Q: What does GGA-PBE give for LaPdIn2 (space group Cmcm)?
A: The cell volume per atom is 24.3 Å^3/atom.
Experimentally, it has a volume of 23.24 Å³/atom (diffraction).

Q: What does GGA-PBE give for CdNi3O6 (space group R3)?
A: The cell volume per atom is 10.2 Å^3/atom.

Q: What does r²SCAN give for EuMg2Bi2 (space group P-3m1)?
A: The bulk modulus B_0 is 38 GPa.

Task: estimate the r2SCAN+rVV10 result for Li2SiTeO6 (space group Pnn2).
Answer: ΔE_f -2.10 eV per atom

Q: What does r2SCAN+rVV10 give for SbTeCl (space group P3m1)?
A: The volumetric mass density is 5.06 g/cm³, the formation energy with respect to competing phases is 4 meV atom⁻¹ and the energy of cohesion is 2.76 eV per atom.

Task: estimate the r²SCAN result for Fe2PdSi (space group F-43m).
Answer: magnetic moment 1.35 μB/atom

Task: estimate the the learned potential PET-OMATPES, at its own relaxed structure and not DFT's result for LiNiIrO4 (space group Imma).
Answer: MLIP-relaxed volume 10.56 Å^3/atom, E_f (MLIP energies, MLIP-relaxed geometries) -1.213 eV per atom and MLIP energy above competing phases (MLIP-relaxed structures) 44 meV atom⁻¹

Task: estimate the PBE+U result for Mn3O5 (space group P-1).
Answer: site magnetic moment (max.) 4.07 μ_B, J_s 1.41 T and energy advantage of parallel spin alignment over the best alternative arrangement 10 meV per magnetic atom

Q: What does r²SCAN give for YCd2 (space group P4/mmm)?
A: The modulus of rigidity is 19 GPa and the Young's modulus of elasticity is 51 GPa.

Q: What does HSE06 with spin-orbit coupling give for ZnIn2Te4 (zinc indium telluride) (space group Fd-3m)?
A: The computed bandgap energy is 0.36 eV.
Measurements on ZnIn2Te4 (I-4) find a band gap of 1.4 eV (indirect, photoconductivity).

Q: What does r²SCAN give for La2Zn3Al (space group P6/mmm)?
A: The site magnetic moment (max.) is 0.16 μ_B, the J_s is 0.08 T, the abs((N_↑ − N_↓)/(N_↑ + N_↓)) at E_F is 19 % and the energy advantage of parallel spin alignment over the best alternative arrangement is 9 meV per magnetic atom.

Task: estimate the r2SCAN+U result for Li2Ni3F12 (space group R-3).
Answer: ΔE_f -2.09 eV per atom

Task: estimate the r²SCAN result for NaIn3Se4 (space group I422).
Answer: computed bandgap energy 1.64 eV

Q: What does r2SCAN+D4 give for ClO2 (chlorine dioxide) (space group Pbca)?
A: The magnetic moment is 0.00 μB/atom.

Q: What does r2SCAN+rVV10 give for GeH (germanium monohydride) (space group P-3m1)?
A: The magnetic moment is 0.00 μB/atom.

Task: estimate the GGA-PBE result for GdBS3 (space group Pna21).
Answer: ΔE_f -1.24 eV per atom

Q: What does r²SCAN give for KIrSn4 (space group I4/mcm)?
A: The volumetric mass density is 6.69 g/cm³, the formation energy with respect to competing phases is 50 meV atom⁻¹, the energy of cohesion is 3.73 eV per atom and the density of states at the Fermi level is 0.13 per eV per atom.

Task: estimate the r²SCAN result for Sm4MgNi2B6 (space group R-3m).
Answer: bulk modulus B_0 92 GPa

Task: estimate the G₀W₀@r2SCAN (with r2SCAN's spin-orbit coupling added) result for BiCdO2I (space group I4mm).
Answer: computed spin-orbit-corrected G0W0 minimum direct gap 2.65 eV and computed ΔE_g (direct minus fundamental, SOC-corrected G0W0) 0.02 eV

Task: estimate the r²SCAN result for Ce4B2Cl5 (space group Immm).
Answer: magnetic moment 0.00 μB/atom

Q: What does r²SCAN give for MgAuIn (space group P-62m)?
A: The volumetric mass density is 9.20 g/cm³, the formation energy with respect to competing phases is -7 meV atom⁻¹, the energy of cohesion is 2.93 eV per atom and the density of states at the Fermi level is 0.30 per eV per atom.

Q: What does HSE give for KFeF4 (space group Cmcm)?
A: The computed bandgap energy is 4.91 eV.

Q: What does GGA-PBE give for GdIrSn (space group P-62m)?
A: The volumetric mass density is 11.89 g/cm³, the formation energy with respect to competing phases is -126 meV atom⁻¹, the energy of cohesion is 5.55 eV per atom and the density of states at the Fermi level is 0.80 per eV per atom.

Q: What does r²SCAN give for CaZn2N2 (space group Ibca)?
A: The ΔE_f is -0.36 eV per atom.